DFT results

At the PBEsol+SOC level, PdNiP [P-62m] shows a mean density of states in a window of roughly ±0.4 eV centred on E$_{F}$ of 0.547 states/eV per atom.
At the HISS+SOC level, CuScS$_{2}$ [P3m1] shows a calculated E$_{g}$ (direct) of 3.315 eV. Measurements on it find a smallest direct gap of 2.3 eV (optical absorption).
At the HSE06 level, Pb$_{2}$Cd$_{4}$Se$_{3}$STe$_{2}$ [C2] shows a calculated E$_{g}$ (direct) of 1.810 eV.
According to r2SCAN, ZnPdRhHf [I$\bar{4}$m2] has a ρ of 12.17 g cm⁻³, a nearest-neighbor distance averaged over all atoms of 2.743 Å, a unit-cell edge length a of 4.152 Å, a unit-cell parameter c of 7.173 Å and a mean distance d$_{avg}$ of the 12 nearest atoms from the Pd site of 2.808 Å.